[PBEsol] Al₅Rh₂Ru₃ in P4/mmm, no. 123, -1% biaxial strain in the (100) plane: cell volume per atom = 13.0 A^3/atom
[r2SCAN] L21 InCu₂Lu: cell volume per atom = 17.2 A^3/atom [measured: volume = 17.24 Å³/atom (diffraction)]
[PBE] MoP₂ in C2/m, no. 12: formation energy from the elements = -0.52 eV/atom
[r2SCAN] Pt₃CoGeSi₃ in Pm, no. 6: DOS near EF (about ±0.2 eV) = 0.281 states/eV per atom
[r²SCAN+D3(BJ)] antifluorite Li₂O (remark: doubtful; without LO-TO splitting): ω_max(Γ) = 561 1/cm [measured: highest zone-centre phonon = 520 cm⁻¹ (antifluorite, powder, Raman spectroscopy)]
[r2SCAN] Sn₃HfO₈ in C222, no. 21, -2.25% biaxial strain in the (001) plane, other dimensions held: conduction-band effective mass = 0.35 m_e
[LDA] Sn₂S₃Se in Pm, no. 6, +2% biaxial strain in the (100) plane: directionally averaged hole effective mass (harmonic mean) = 0.493 m_e, strain energy = 7.550 meV/atom, mean in-plane normal stress in the tension-positive convention = 2.589 GPa
[PW91] zinc-blende InSb in F-43m: formation energy from the elements = -0.14 eV/atom [measured: formation enthalpy = -30.5 kJ/mol]
[AM05] Mo₅As₄ in I4/m, no. 87: formation energy from the elements = -0.28 eV/atom
[WC] CuPt-type GaInP₂, +0.5% uniaxial strain along [0001]: directionally averaged hole effective mass (harmonic mean) = 0.153 m_e
[PBE] SnIn₂Bi₃Au₃ in P3m1, no. 156, +3% biaxial strain in the (0001) plane: cell length a = 4.970 angstrom, lattice constant c = 11.78 angstrom, density = 10.32 g/cm³, mean nearest-neighbour (NN) spacing = 2.924 angstrom, shortest center-to-vertex distance in the Au coordination polyhedron = 2.809 angstrom, largest Au–ligand distance in the first coordination shell = 3.123 angstrom
[PBE] TiBaO₃ in Amm2, no. 38: largest Ti–ligand distance in the first coordination shell = 2.003 angstrom
[PBE] AlFeLa₂O₆ in Fm3̄m, no. 225: calculated E_gap = 0.39 eV
[LDA] CoAgCu2 in P4/mmm, at 2.5 GPa: DOS near EF (about ±0.2 eV) = 0.874 states/eV per atom, spin polarization near the Fermi level = -68.63 %, maximum local spin moment = 1.384 μ_B
[PBEsol] Sn₃Ge₂SiN₈ in C2/m, no. 12, -1% uniaxial strain along [001]: calculated minimum direct band gap = 1.107 eV
[MACE-MPA-0 (machine-learned potential)] AgAlO2 in Pna21, +2.4% biaxial strain in the (010) plane: cell volume per atom = 13.6 A^3/atom [measured: unstrained AgAlO2 (Pna21): volume = 12.73 Å³/atom (diffraction)]